DFT results

| compound | space group | case | functional | remark | computed E$_{gap}$ [eV] | experiment |
|---|---|---|---|---|---|---|
| KTaO$_4$H$_2$ | Ama2 | - | GW (G0W0 from r2SCAN) | - | 5.29 | - |
| silver gold fluoride (AgAuF$_4$) | I4/mcm | - | r²SCAN | - | 1.28 | - |
| yttrium mercury indium chloride (Y$_3$HgInCl$_{12}$) | C2/m | - | HSE | - | 0.80 | - |
| BiSBr | Pnma | - | r2SCAN+rVV10 | - | 2.19 | optical gap = 1.96 eV (optical absorption) |
| Pb2CdTeO6 | R-3 | - | HSE | - | 3.40 | - |
| gallium aluminum nitride (GaAlN$_2$) | P3m1 | - | HSE | - | 3.92 | - |
| Hf$_2$PtSe$_4$S$_2$ | P3m1 | - | HSE | - | 1.08 | - |
| intermetallic SrGa$_3$ | I4$_1$/amd | - | r2SCAN+rVV10 | - | 0.00 | - |
| half-Heusler RhHfSb | - | - | HSE | - | 1.47 | - |
| hexagonal BaTiS3 | P63/mmc | - | HSE | - | 0.06 | band gap = 0.35 eV (lowest absorption edge in polarised infrared transmission) |
| Zr2Br3Cl3 | P-62m | - | HSE | - | 1.03 | - |
| LuSbO$_4$ | P2/c | - | DD-r2SCANH with spin-orbit coupling | - | 5.54 | - |
| BeGeP2 | I-42d | - | r²SCAN | - | 1.14 | - |
| barium fluoride (BaF$_2$) | P$\bar{3}$m1 | - | r2SCAN+rVV10 | - | 6.68 | BaF2 (cubic fluorite, Fm-3m): band gap = 11.0 eV |
| tetragonal YOCl | P4/nmm | - | HSE | - | 6.49 | - |
| rubidium thallium iodide (RbTlI$_2$) | P4/mmm | - | G0W0 with spin-orbit coupling | - | 3.63 | - |
| potassium bismuth oxide (KBiO$_2$) | C2/c | - | DD-RSH-CAM with spin-orbit coupling | - | 3.48 | - |
| potassium cobalt oxide (K$_3$CoO$_4$) | I$\bar{4}$3m | - | r2SCAN+U | - | 1.73 | - |
| barium silver mercury oxide (BaAg$_2$Hg$_2$O$_4$) | P4/nbm | - | r²SCAN | - | 1.47 | - |
| lanthanum platinum silicide (La$_4$Pt$_3$Si) | Pmn2$_1$ | - | r²SCAN | - | 0.00 | - |
| holmium zinc titanium oxide (Ho$_2$ZnTiO$_6$) | P2$_1$/c | - | r²SCAN | 4f levels left out | 3.48 | - |
| zirconium vanadium hydride (ZrV$_3$H$_4$) | R$\bar{3}$m | spin polarization neglected | r²SCAN | - | 0.00 | - |
| CsInGeTe4 | P2 | - | HSE | - | 0.85 | - |
| lithium silver antimonide (Li$_2$AgSb) | F$\bar{4}$3m | - | DD-r2SCANH with spin-orbit coupling | - | 0.76 | - |